formula; symmetry; case; theory; result; lab value
Fe₂V₅B₁₂; Immm, orthorhombic; -; DFT-PBE; magnetic moment 0.10 μB per atom; -
PaBiBa₂O₆; Fm3̄m, cubic; -; DFT-r2SCAN; average volume per atom 17.9 Å³ per atom; -
Na3Mn2O5; P1; -; r2SCAN+U; E_f -1.93 eV per atom; -
CoBaO₂; P3₁21, trigonal; -; DFT-r2SCAN; average volume per atom 16.6 Å³ per atom; volume = 16.62 Å³/atom (diffraction)
Pb₂RbCsI₆; Fm3̄m, cubic; -; r2SCAN+rVV10; magnetic moment 0.00 μB per atom; -
Cr3VO6; R3; gap: own, wavelength: 589, thickness: 500; r2SCAN+U with independent particles and r2SCAN+U's gap, at long wavelengths; "independent-particle refractive index in the long-wavelength limit 2.49; static birefringence Δn (IPA) 0.029"; -
La₃SbO₃F₃; R3̄m, rhombohedral; -; r2SCAN+D4; average volume per atom 18.1 Å³ per atom; -
LiMgFeF6; P312; -; r2SCAN+U; theoretical Eg^dir 3.97 eV; -
CaEuPb; Pnma; -; DFT-r2SCAN; average volume per atom 34.2 Å³ per atom; -
In₂AuLiTe₄; I4̄, tetragonal; -; DFT-r2SCAN; average volume per atom 33.2 Å³ per atom; -
ThOBr; P4/nmm, tetragonal; -; r2SCAN+rVV10; magnetic moment 0.26 μB per atom; -
SrBi2S4; Pnma; -; DD-r2SCANH with spin-orbit coupling; lowest direct band-to-band transition energy minus band gap in DD-r2SCANH 0.00 eV; -
ThSrO₃; Pnma, orthorhombic; -; DFT-r2SCAN; theoretical electronic band gap 4.64 eV; -
NiCoTc2O6; R-3; -; r2SCAN+rVV10; "mass per unit volume 6.54 g/cc; cohesive energy (E_coh) 5.51 eV per atom"; -
Pd₂Rh₂V; Cmmm, orthorhombic; -; DFT-r2SCAN; "maximum local magnetic moment 0.74 Bohr magnetons; μ_0M_s 0.00 T; magnitude of the spin polarisation of the Fermi-level density of states 0.0 %; E(lowest non-FM order) − E(FM) -6 meV per magnetic atom"; -
Pt₅ZrHf₂Sc₂; Cmcm, orthorhombic; -; DFT-r2SCAN; "mass per unit volume 13.42 g/cc; energy relative to competing phases 17 meV per atom; cohesive energy (E_coh) 6.73 eV per atom; DOS at the Fermi level 0.60 per eV per atom"; -